* FeIrLi<sub>2</sub>O<sub>4</sub> (R-3m), at 1.5 GPa: PBE (remark: doubtful: the run may have ended in a false, metastable or unconverged electronic or spin state) total magnetic moment per atom 0.3 Bohr magnetons per atom
* TlTi5Se8 (C2/m): PBE lattice parameter a 18.91 angstrom, lattice parameter b 3.575 angstrom, c lattice constant 9.236 angstrom, D<sub>calc</sub> 5.911 g/cm³, average nearest-neighbour interatomic distance 2.606 angstrom, β (conventional cell) 104.5 deg [measured: a = 18.773, b = 3.583, c = 9.107 Å (diffraction, on the paper's own axes)]
* Cd2ZnSe3 (P3m1): r2SCAN volume 27 Å^3/atom
* tetrairon nitride (Pm-3m): LDA DOS within ~0.2 eV of E<sub>F</sub> 1.139 states/eV per atom, spin polarisation in the vicinity of the Fermi level -30.89 %, maximum site-projected spin moment 2.651 Bohr magnetons [measured: ordered moment 2 μB (perovskite type, for Fe, Fe(f) site)]
* Ba<sub>2</sub>O<sub>12</sub>V<sub>3</sub>Zr<sub>2</sub> (R-3): PBEsol volume 12 Å^3/atom
* CoCu (P3m1), +1.5% biaxial strain in the (0001) plane, other dimensions held: r2SCAN DOS within ~0.2 eV of E<sub>F</sub> 0.553 states/eV per atom, spin polarisation in the vicinity of the Fermi level -50.20 %, maximum site-projected spin moment 1.948 Bohr magnetons
* B<sub>12</sub>C<sub>2</sub>Ti (R-3m): PBE (remark: doubtful: it includes the strain energy of another functional's geometry) heat of formation -0.1 eV atom⁻¹
* CGe<sub>4</sub>Si<sub>5</sub> (R3m), +2% uniaxial strain along [0001]: GFN1-xTB (tight binding) volume 21 Å^3/atom
* BaFe<sub>2</sub>O<sub>6</sub>Pb (P4/mmm), -0.8% biaxial strain in the (001) plane: RPBE (remark: doubtful) DOS within ~0.2 eV of E<sub>F</sub> 0.231 states/eV per atom, spin polarisation in the vicinity of the Fermi level -13.17 %
* theta-Al2O3 (C2/m), -1.5% biaxial strain in the (001) plane: SevenNet-l3i5 (machine-learned potential) strain energy 5.186 meV atom⁻¹, mean biaxial stress (tension positive) -5.685 GPa
* LaNbO<sub>6</sub>Sn<sub>2</sub> (P4/mmm): SevenNet-0 (machine-learned potential) heat of formation -1.8 eV atom⁻¹
* TiCl4 (P2/c), on the lattice of HfCl4: PBE+D3(BJ) lowest zone-centre optic mode frequency (negative when imaginary) 33.30 cm⁻¹, mean clamped-ion dielectric constant 3.590, n<sub>avg</sub> (long-wavelength limit, mean over directions) 1.895
* MoNa<sub>2</sub>O<sub>6</sub>Ti (R3): LDA electron effective mass 0.83 m_e
* Co<sub>8</sub>FeNb<sub>3</sub> (P6<sub>3</sub>mc): PBE lattice parameter a 4.733 angstrom, c lattice constant 15.37 angstrom
* Co<sub>2</sub>Pt<sub>3</sub>Si<sub>10</sub> (I4/mmm), +2.4% biaxial strain in the (001) plane: PBEsol DOS within ~0.4 eV of E<sub>F</sub> 0.191 states/eV per atom, strain energy 7.637 meV atom⁻¹, mean biaxial stress (tension positive) 3.386 GPa
* scheelite-type NaO4I (I41/a), -1.5% biaxial strain in the (001) plane: PBE ε<sub>s</sub> 9 [measured: unstrained NaO4I (scheelite structure, I41/a): static permittivity 6.3 (polycrystal, 298 K)]
* Bi<sub>2</sub>GaTl (P3m1), on the lattice of InGaBi2: SCAN calculated VBM–CBM gap 0.0 eV
* CdMgS<sub>4</sub>Sn<sub>2</sub> (Cmmm), at 4 GPa: r2SCAN lattice parameter a 7.787 angstrom, lattice parameter b 10.96 angstrom, c lattice constant 3.869 angstrom, D<sub>calc</sub> 5.054 g/cm³, average nearest-neighbour interatomic distance 2.711 angstrom, smallest first-neighbour distance of tin 2.740 angstrom
* LiNaO<sub>4</sub>Ta<sub>2</sub> (P-3m1), +1.6% biaxial strain in the (0001) plane, other dimensions held: HSE06@PBE calculated VBM–CBM gap 2.0 eV
* MoW<sub>2</sub> (Fmmm), +3% uniaxial strain along [100]: EAM (force field) strain energy 16.30 meV atom⁻¹, uniaxial stress (+ tensile, − compressive) 10.66 GPa
* Al<sub>3</sub>AsN<sub>2</sub> (P3m1): PBE DOS within ~0.2 eV of E<sub>F</sub> 0.203 states/eV per atom
* CO<sub>8</sub>Ti<sub>3</sub> (P3m1): PBE D<sub>calc</sub> 1.944 g/cm³, average nearest-neighbour interatomic distance 1.625 angstrom, lattice parameter a 5.466 angstrom, c lattice constant 9.365 angstrom, mean bond length between the C site and its 4 nearest neighbours 1.407 angstrom
* B<sub>2</sub>InN<sub>2</sub>P (Imm2): PBE (remark: doubtful: it includes the strain energy of another functional's geometry) heat of formation -0.6 eV atom⁻¹
* TiAl2 (I4/mmm): LDA volume 15 Å^3/atom [measured: TiAl2 (Cmmm): volume 16.09 Å³/atom (diffraction)]
* HfMoO<sub>8</sub>Ti<sub>2</sub> (Cmmm): PBEsol DOS within ~0.4 eV of E<sub>F</sub> 0.329 states/eV per atom, spin polarisation in the vicinity of the Fermi level 54.33 %, maximum site-projected spin moment 0.814 Bohr magnetons
* HgMgS<sub>2</sub> (R3m), -2.4% uniaxial strain along [11-20], other dimensions held: PBE+D3 (remark: without LO-TO splitting) highest Γ-point phonon frequency 364 cm⁻¹
* AsGa<sub>2</sub>P<sub>4</sub>Sb<sub>3</sub> (R3m): PET-MAD-S 1.6 (machine-learned potential) (remark: without LO-TO splitting) highest Γ-point phonon frequency 410 cm⁻¹
* AsSbSe<sub>2</sub>Te (R3m): HSE03 calculated direct band gap 0.456 eV
* MgS (P3m1): HSE06@PBE calculated VBM–CBM gap 4.4 eV
* α-cristobalite GeO2 (P41212): r2SCAN (remark: doubtful: it includes the strain energy of another functional's geometry) energy per atom referenced to the I-4m2 structure -13.58 meV atom⁻¹
* HfO<sub>6</sub>Sr<sub>2</sub>Ti (P4/m), -1% uniaxial strain along [001]: PBEsol lattice parameter a 5.612 angstrom, c lattice constant 4.013 angstrom, D<sub>calc</sub> 6.538 g/cm³, average nearest-neighbour interatomic distance 2.101 angstrom, smallest first-neighbour distance of strontium 2.613 angstrom, longest Sr–neighbour distance in the first coordination sphere 3.050 angstrom
* ScGaAlInO6 (R3), +1.5% uniaxial strain along [0001], other dimensions held: LDA average nearest-neighbour interatomic distance 1.955 angstrom, smallest first-neighbour distance of oxygen 1.909 angstrom, longest O–neighbour distance in the first coordination sphere 2.269 angstrom